Simulation summary

1. BiSb₅Tl₆ in P-4m2, no. 115: PET-OMAD-S (machine-learned potential) lowest optical phonon at the zone centre (negative if imaginary) 20.29 cm⁻¹
2. Mg₃O₇Zn₄ in R3m, no. 160, R3m site ordering, fraction of unlike pairs = 29%: MACE-MPA-0 (machine-learned potential) lowest optical phonon at the zone centre (negative if imaginary) 48.37 cm⁻¹
3. CaSi₂Zn₂ in P4/nmm, no. 129: PET-OMAD-S (machine-learned potential) lowest optical phonon at the zone centre (negative if imaginary) -55.76 cm⁻¹
4. alpha-CTa₂ in P-3m1, no. 164: DFT (r2SCAN) lowest optical phonon at the zone centre (negative if imaginary) 122.7 cm⁻¹
5. BiBrO in Pnma, no. 62, biaxially strained by +2.25% in the (001) plane: DFT (r2SCAN) lowest optical phonon at the zone centre (negative if imaginary) 27.05 cm⁻¹, mean electronic relative permittivity 5.594, long-wavelength refractive index (mean over directions) 2.365 [experimental value: BiBrO (layered BiBrO, P4/nmm): refractive index 2.2 (nanostructure, at 1550 nm, in the basal plane, spectral ellipsometry)]
6. NbSe₈W₃ in P-6m2, no. 187: GFN1-xTB (tight binding) lowest optical phonon at the zone centre (negative if imaginary) 12.28 cm⁻¹
7. wurtzite CdS, +1.5% biaxial strain parallel to (0001), zero out-of-plane strain: DFT (PBE) lowest optical phonon at the zone centre (negative if imaginary) 45.41 cm⁻¹
8. EuPbHfTiO6 in F-43m: MACE-MPA-0 (machine-learned potential) lowest optical phonon at the zone centre (negative if imaginary) -153.4 cm⁻¹
9. ScCl3 in R-3, +4.5% biaxial strain in the (0001) plane, other dimensions held: PBE+D3(BJ) lowest optical phonon at the zone centre (negative if imaginary) 70.97 cm⁻¹
10. hexagonal BaO₃Ti, uniaxial [1-100] strain of +2%, laterally clamped: PET-MAD-S 1.6 (machine-learned potential) lowest optical phonon at the zone centre (negative if imaginary) -170.1 cm⁻¹
11. TiW in Cmmm, no. 65, biaxially strained by +3% in the (010) plane: PET-OMAD-S (machine-learned potential) lowest optical phonon at the zone centre (negative if imaginary) 120.0 cm⁻¹
12. CsKCdSe2 in P-4m2: DFT (r2SCAN) lowest optical phonon at the zone centre (negative if imaginary) 48.67 cm⁻¹
13. Al₂BIn₃N₆ in Cm, no. 8: PET-OMAD-S (machine-learned potential) lowest optical phonon at the zone centre (negative if imaginary) -314.8 cm⁻¹
14. MgTe₄Y₂ in P-6m2, no. 187, biaxially strained by -1% in the (0001) plane: DFT (PBE) lowest optical phonon at the zone centre (negative if imaginary) 30.20 cm⁻¹
15. orthorhombic tridymite (SiO2) in C2221, +1.5% biaxial strain in the (001) plane, other dimensions held: DFT (PBEsol) lowest optical phonon at the zone centre (negative if imaginary) 42.74 cm⁻¹, mean electronic relative permittivity 2.183, long-wavelength refractive index (mean over directions) 1.477 [experimental value: unstrained SiO2 (amorphous): electronic permittivity 2.13 (293 K, square of refractive index); unstrained SiO2 (quartz, P3121): refractive index 1.553 (at 589.3 nm, 293 K)]
16. Al₅Cu₄Pt₃ in Cmm2, no. 35: SevenNet-0 (machine-learned potential) (remark: doubtful: it relaxed to a cell whose proportions differ from the given one's by over 8%) lowest optical phonon at the zone centre (negative if imaginary) -113.8 cm⁻¹